First-principles data

compound & symmetry & system & experimental value & method & result \\
\hline
KSbS$_{2}$ & C2/c & - & - & LDA & cell volume per atom 27 Å³ per atom \\
Hf$_{2}$TiZrO$_{8}$ & P$\bar{4}$2m & - & - & HSE06 & calculated bandgap energy 5.1 eV \\
Ga$_{2}$PSb (100) & Pmn2$_{1}$ & film thickness 8.3 Å & - & MACE-MPA-0 (machine-learned potential) & surface energy γ 0.4 J/m^2 \\
In2Ga3As5 & R3m & (11-20) surface, 8.4 Å film & - & PBE & VBM depth below vacuum 4.9 eV \\
hexagonal NbSi$_{2}$ & - & - & volume = 14.60 Å³/atom (diffraction) & PBE & cell volume per atom 15 Å³ per atom \\
B20 CoSi (001) & P2$_{1}$3 & film thickness 8.8 Å & CoSi (P213): work function = 4.87 eV (polycrystal) & PBE & work function φ 4.5 eV \\
Sr$_{2}$TiNbO$_{6}$ & P4/mmm & neutral interstitial C, periodic cell with 30 atoms & - & PBE & density of states N(E) averaged over approximately E$_{F}$ ± 0.4 eV 0.154 states/eV per atom \\
Li$_{3}$PS$_{2}$Se$_{2}$ (110) & Fmm2 & film thickness 5.8 Å & - & PET-OMAD-S (machine-learned potential) & surface energy γ 0.3 J/m^2 \\